Calculated properties

Within LDA, rhombohedral Cu$_2$CrSbTe$_4$ in No. 166 (SL with (m, n) = (1, 1)) is found to have a highest spin magnetic moment among all atomic sites of 3.211 Bohr magnetons. Within HSE06+D3(BJ), trigonal HfTiBr$_3$Cl$_3$ in No. 157 (SL with (m, n) = (1, 1)) (remark: doubtful) is found to have a highest spin magnetic moment among all atomic sites of 0.004 Bohr magnetons. rhombohedral HoCsSe$_2$ in No. 166 was studied in PBEsol+SOC, where its highest spin magnetic moment among all atomic sites equals 3.613 Bohr magnetons and its maximum absolute m$_{orb}$ over all atomic sites equals 3.366 Bohr magnetons. cubic K$_2$RuI$_6$ in No. 225 was studied in HSE12s, where its highest spin magnetic moment among all atomic sites equals 1.749 Bohr magnetons. Within GGA-PBEsol, orthorhombic NdCo2In in #51 is found to have a highest spin magnetic moment among all atomic sites of 2.959 Bohr magnetons. Within rev-vdW-DF2+SOC, tetragonal SmBiO$_2$Br$_2$ in No. 99 (SL with (m, n) = (1, 1)) is found to have a highest spin magnetic moment among all atomic sites of 4.992 Bohr magnetons and a maximum absolute m$_{orb}$ over all atomic sites of 2.196 Bohr magnetons. Within GGA-PBEsol, Hf2Zr2MnFe3 in P4/mmm (4 + 4 superlattice) (remark: doubtful) is found to have a highest spin magnetic moment among all atomic sites of 0.136 Bohr magnetons. An ultrathin sheet of chromium sulfide chloride was studied in r2SCAN+rVV10+SOC, where its highest spin magnetic moment among all atomic sites equals 3.085 Bohr magnetons and its maximum absolute m$_{orb}$ over all atomic sites equals 0.015 Bohr magnetons. tetragonal EuFCl in No. 129 was studied in GGA-PBEsol, where its highest spin magnetic moment among all atomic sites equals 6.672 Bohr magnetons. WMnO4 in Cmcm was studied in r²SCAN (remark: not the ground state), where its highest spin magnetic moment among all atomic sites equals 4.322 Bohr magnetons. As measured, WMnO4 (P2/c) has an ordered moment of 4.6 μB (for Mn, at a low temperature, by neutron powder diffraction, on a polycrystal). Within HSE06, trigonal LaAmI$_6$ in No. 147 (SL with (m, n) = (2, 2)) is found to have a highest spin magnetic moment among all atomic sites of 5.992 Bohr magnetons. Within HSE06, trigonal Sr$_2$MnZnO$_2$S$_2$ in No. 156 is found to have a highest spin magnetic moment among all atomic sites of 4.448 Bohr magnetons and a median energy of optical excitations of 8.245 eV. Within vdW-DF-cx, tetragonal cobalt difluoride in No. 136 is found to have a highest spin magnetic moment among all atomic sites of 2.667 Bohr magnetons. In the lab, it shows an ordered moment of 2.57 μB (for Co, at a low temperature). tetragonal Eu$_4$As$_2$O in No. 139 was studied in HSE12s, where its highest spin magnetic moment among all atomic sites equals 6.961 Bohr magnetons. Within WC, orthorhombic Li$_2$MnBr$_2$Cl$_2$ in No. 65 (SL with (m, n) = (1, 1)) is found to have a highest spin magnetic moment among all atomic sites of 4.312 Bohr magnetons, a MAE per atom (> 0 for easy axis) of -0.072 meV per atom, a magneto-crystalline anisotropy energy (MAE) per volume (positive values favour an easy axis) of -0.539 MJ/m³ and an atomic orbital magnetic moment (most magnetic element) of 0.003 Bohr magnetons. Within HSE06, trigonal MnCdSe$_2$ in No. 164 (SL with (m, n) = (1, 1)) is found to have a highest spin magnetic moment among all atomic sites of 4.485 Bohr magnetons.